## MnS (space group R-3m), under biaxial strain of -0.75% in the (0001) plane
PBE results
volume per atom: 16.7 A^3/atom
experimental value: unstrained MnS (F-43m): volume 21.95 Å³/atom (diffraction)

## GaBNP (space group P-6m2)
PBE+D3(BJ) results
calculated E$_g$: 0.84 eV

## CuMg$_2$ (space group P6$_2$22), under uniaxial strain of +2% in the [1-100] direction
EAM (force field) results
remark: doubtful: it relaxed to a cell whose proportions differ from the given one's by over 8%
energy relative to the unstrained structure: 0.956 meV atom⁻¹
uniaxial stress (tension positive): 0.779 GPa

## NiPtGe$_2$ (space group Pmc2$_1$)
revTPSS results
remark: doubtful: it includes the strain energy of another functional's geometry
ΔE$_f$: -0.44 eV per atom

## cinnabar (HgS) (space group P3$_2$21)
PET-MAD-S 1.6+D3(BJ) (machine-learned potential) results
incompressibility: 27 GPa
experimental value: bulk modulus 19.4 GPa (cinnabar, powder, compressibility data)

## AlInO$_3$ (space group R3c)
PBEsol results
incompressibility: 181 GPa

## HgCd$_4$Mg$_3$Se$_8$ (space group Pm)
HSE06@PBE results
calculated direct gap E$_g$,dir: 1.779 eV

## cubic perovskite TiBaO$_3$, ε$_{biax}$ = +1.5% in the (110) plane, all other strains zero
PBEsol results
energy relative to the unstrained structure: 7.014 meV atom⁻¹
average of the two in-plane principal stresses (tension taken as positive): 6.066 GPa